Computed values

| Compound | Space group | observed | Method | Shear elastic modulus [GPa] | Young's modulus of elasticity [GPa] |
|---|---|---|---|---|---|
| CsY3Bi2Se2 | R-3m | - | r²SCAN+rVV10 | 28 | 70 |
| 3R-WS2 | - | WS2 (P63/mmc): Young's modulus = 302.4 GPa (monolayer) | r²SCAN+D4 | 40 | 98 |
| Ta4WC4 | I4/m | - | r2SCAN | 202 | 498 |
| LaRu2Ge2 | I4/mmm, no. 139 | - | PBEsol | 64 | 166 |
| TiVB2C | R3m, no. 160 | - | r2SCAN | 231 | 543 |
| BaPd2Sn | P6_3/mmc, no. 194 | - | r2SCAN | 23 | 61 |
| Mn5Fe2 | C2/c, no. 15 | - | r2SCAN | 40 | 106 |
| LiBe2BO4 | I-4 | - | r2SCAN | 140 | 344 |
| BaSr2Sn2O7 | P4_2/mnm, no. 136 | - | r2SCAN | 72 | 184 |
| LuSc2Ge3 | Cmcm, no. 63 | - | r2SCAN | 63 | 154 |
| HfCl2 | R3m, no. 160 | - | r²SCAN+rVV10 | 28 | 69 |
| Y7In3O2 | I4/mmm, no. 139 | - | r2SCAN | 42 | 106 |
| ZnHPTeO6 | P21 | - | r²SCAN+D4 | 27 | 69 |
| BiSbO4 | Pnna | - | r2SCAN | 57 | 148 |
| MgRhSn2 | Pnma, no. 62 | - | r2SCAN | 33 | 87 |
| bismuthinite (Bi2S3) | - | Young's modulus = 41.5 GPa | r2SCAN | 13 | 33 |
| Y2BiScS6 | Ibca, no. 73 | - | r2SCAN | 27 | 71 |
| ThCo | I4_1/amd, no. 141 | - | r²SCAN+rVV10 | 18 | 52 |
| BaRuO3 | Pna2_1, no. 33 | - | r²SCAN+U | 31 | 82 |
| YTiSi | P4/nmm, no. 129 | - | PBEsol | 48 | 124 |
| LiZnGa3As4 | P-42m, no. 111 | - | r2SCAN | 47 | 114 |
| Ta2SiTe4 | P21/c | - | r²SCAN+rVV10 | 29 | 70 |
| CuInZrSe3 | Cmcm, no. 63 | - | r²SCAN+rVV10 | 25 | 63 |
| NiCu3Al4 | R-3m, no. 166 | - | r2SCAN | 61 | 160 |
| TaMoN2 | P-6m2, no. 187 | - | r2SCAN | 186 | 477 |
| Ta3Mo2Ni4 | I4/mmm, no. 139 | - | r2SCAN | 100 | 262 |
| Hf3B2Te | P6_3/mmc, no. 194 | - | r2SCAN | 95 | 233 |
| HfRu2In2 | I4/mmm, no. 139 | - | r2SCAN | 79 | 202 |
| RbHf6N7 | R3m, no. 160 | - | r2SCAN | 116 | 291 |
| Ni2Pt | Cmcm, no. 63 | - | r2SCAN | 92 | 244 |
| Si4P2S5 | P4_2/mcm, no. 132 | - | r2SCAN | 5 | 13 |
| Tl3ScIn2Se6 | P-3m1, no. 164 | - | r²SCAN+rVV10 | 25 | 64 |